DFT results

DFT (PBEsol) predicts that hexagonal K3Bi (P63/mmc) (pressurized to 4 GPa) has a volume of 35.5 Å³ per atom. As measured, K3Bi (P63/mmc) at ambient pressure has a volume of 45.17 Å³/atom (diffraction).

TPSS gives InSbSeTe2 (R3m) a strong-absorption edge at α = 10 × 10⁴ cm⁻¹ of 1.237 eV, a reflectance R at λ = 589 nm of 49.41 %, a RI at 589 nm of 4.398, a k (589 nm) of 2.374, a RI at 193 nm of 1.465 and a k (193 nm) of 1.686.